{"formula": "LuYLa2O6", "sg": "P3m1, trigonal", "case": "-0.75% equibiaxial strain in (0001)", "xc": "B3LYP", "calculated band gap [eV]": 6.10}
{"formula": "B1 calcium telluride", "experiment": "optical gap 4.1 eV", "xc": "GW (G0W0@PBE)", "calculated band gap [eV]": 2.75}